Calculated properties

crystal; symmetry; system; functional; remark; result; measured
trigonal CaHfN2O8; P-3, No. 147; -; PBEsol; -; "shear modulus (VRH average) 36.37 GPa; modulus of elasticity (Hill average) 91.48 GPa; elastic stiffness coefficient c11 114.5 GPa; elastic stiffness coefficient c12 23.02 GPa; elastic stiffness coefficient c13 45.57 GPa"; -
orthorhombic Au2InMn; Pmmm, No. 47; -; MACE-MPA-0 (machine-learned potential); -; "shear modulus (VRH average) 18.26 GPa; modulus of elasticity (Hill average) 51.42 GPa; max. Γ phonon freq. (computed cell) 149.2 cm⁻¹; Hill-averaged Poisson ratio 0.408; polycrystalline longitudinal sound velocity 3.052 km s⁻¹; polycrystalline shear wave velocity 1.201 km s⁻¹"; -
orthorhombic BaHf4O12Sr3; Amm2, No. 38; -; MACE-MPA-0 (machine-learned potential); -; cell volume per atom 14.2 Å³ per atom; -
Y3AlN; Pm-3m; -; r2SCAN; -; lowest q = 0 optical phonon frequency ν_opt (minus sign if imaginary) 143.0 cm⁻¹; -
orthorhombic AuHf2Pt3Zr2; Pmm2, No. 25; -; PET-MAD-S 1.6 (machine-learned potential); -; energy per atom referenced to the I4mm atomic arrangement -14.96 meV per atom; -
CsBrF6; R-3m; -3% uniaxial strain along [0001]; r2SCAN; -; electron band mass 2.04 m₀; -
rhombohedral Cl6CuNa2Sn; R3, No. 146; -; PBEsol; -; "density of electronic states g(E) within roughly 0.2 eV on either side of the Fermi level 0.187 states/eV per atom; shear modulus (VRH average) 11.85 GPa; modulus of elasticity (Hill average) 31.96 GPa; elastic stiffness coefficient c11 50.70 GPa; elastic stiffness coefficient c12 27.24 GPa; elastic stiffness coefficient c13 27.49 GPa"; -
rhombohedral Au2GaNiSc4; R-3m, No. 166; -; MACE-MPA-0 (machine-learned potential); -; lowest q = 0 optical phonon frequency ν_opt (minus sign if imaginary) -25.05 cm⁻¹; -
rhombohedral HgS2SeZn2; R3m, No. 160; -; PBEsol; -; formation energy from the elements -0.52 eV atom⁻¹; -
tetragonal Fe4RuTi5; P4/mmm, No. 123; -; PBEsol; -; calculated energy gap 0.00 eV; -
rhombohedral PtRh4Si2; R-3m, No. 166; -; HSE06; -; calculated energy gap 0.00 eV; -
orthorhombic CGeSi2; Pmc21, No. 26; (100)-plane biaxial strain: -1.5%, cell clamped out of plane; PBEsol+SOC; -; density of electronic states g(E) within roughly 0.2 eV on either side of the Fermi level 0.065 states/eV per atom; -
tetragonal Ba2CdF2Se2; P-4m2, No. 115; +2.4% shear, axes [100] and [001]; WC; -; "E_strain 1.378 meV per atom; τ 0.753 GPa"; -
orthorhombic AlBCu2S4; Aem2, No. 39; -; r2SCAN; -; formation energy from the elements -0.67 eV atom⁻¹; -
cubic BeCd3S4; P-43m, No. 215; -; r2SCAN; -; bulk modulus B0 69 GPa; -
monoclinic C8Si6TaV; Pm, No. 6; under uniaxial strain of +3% in the [100] direction, other dimensions fixed; r2SCAN; -; "⟨dNN⟩ 1.918 Å; d_min(Ta–first shell) 2.048 Å; largest Ta–ligand distance in the first coordination shell 2.107 Å"; -
trigonal Cr2PdTe6; P-31m, No. 162; under an applied pressure of 4 GPa; PBEsol; -; dilatation ΔV/V -6.419 %; -
orthorhombic Hg3MgSe2Te2; Cmm2, No. 35; -; PET-MAD-S 1.6+D3(BJ) (machine-learned potential); -; cell volume per atom 31.3 Å³ per atom; -
rhombohedral GeMo3Nb3Sn; R3, No. 146; -; PET-OMAD-S (machine-learned potential); -; formation energy from the elements -0.20 eV atom⁻¹; -
2H-WSe2; P63/mmc; +2.25% shear strain between [1-100] and [11-20]; LDA; -; "hole effective mass (harmonic mean over directions) 0.793 m₀; E_strain 2.567 meV per atom; τ 1.873 GPa"; WSe2 (1H monolayer, P63/mmc): hole mass = 0.4 m_e (monolayer, doped, scanning SET compressibility)
tetragonal GeInTi2; P4/mmm, No. 123; -; vdW-DF2; -; formation energy from the elements -0.09 eV atom⁻¹; -
MnFe2MgN; P4/mmm; -; PBEsol; -; "elastic stiffness coefficient c13 119.8 GPa; elastic stiffness coefficient c33 419.3 GPa; elastic stiffness coefficient c44 105.1 GPa; largest local spin magnetic moment μ_spin 1.432 μB; MAE (positive for easy axis) -0.022 meV per atom; magnetocrystalline anisotropy energy density (positive for an easy axis) -0.328 MJ/m³"; -
SnSi4C; P3m1; -1% biaxial strain in the (0001) plane; r²SCAN+rVV10; -; "length of lattice vector a 3.370 Å; lattice parameter c 21.71 Å; ρ_calc 3.781 g/cm3; ⟨dNN⟩ 2.173 Å; d_min(Sn–first shell) 2.332 Å; largest Sn–ligand distance in the first coordination shell 2.654 Å"; -
cubic ReSTe; F-43m, No. 216; +1% equibiaxial strain in (111); mBJ; -; calculated energy gap 0.17 eV; -
rhombohedral Bi2GeTe4; R-3m, No. 166; under uniaxial strain of -3.6% in the [11-20] direction, other dimensions fixed; TASK; doubtful; electron band mass 0.17 m₀; -
hexagonal AsC2GaMn4; P-6m2, No. 187; under an applied pressure of 1.5 GPa; r2SCAN; -; "length of lattice vector a 2.976 Å; lattice parameter c 11.81 Å; ρ_calc 7.120 g/cm3; ⟨dNN⟩ 2.144 Å; d_min(C–first shell) 1.989 Å; largest C–ligand distance in the first coordination shell 2.018 Å"; -
rhombohedral BGa2InSb4; R3m, No. 160; under an applied pressure of 1 GPa; r2SCAN; -; dilatation ΔV/V -1.728 %; -
cubic CrIrMn2; Fm-3m, No. 225; -; r2SCAN; doubtful: the run may have ended in a false, metastable or unconverged electronic or spin state; "density of electronic states g(E) within roughly 0.2 eV on either side of the Fermi level 1.177 states/eV per atom; average band velocity magnitude at EF 2.056 10⁵ m/s; spin polarization near EF 78.99 %; largest local spin magnetic moment μ_spin 3.830 μB"; -
tetragonal La2O5Se2Ti2; I4/mmm, No. 139; -; PBEsol; -; median optical transition energy E_med 4.718 eV; -
monoclinic C4Hf2TaW; C2/m, No. 12; -; HSE06; -; cell volume per atom 11.4 Å³ per atom; -
Rb4ZnCdPbSn; Cm; -; PBEsol; -; cell volume per atom 39.5 Å³ per atom; -
monoclinic C6H6Te6; P21/c, No. 14; -; r²SCAN+D3(BJ); -; average distance from the Te site to the atoms in its nearest-neighbour shell 2.148 Å; -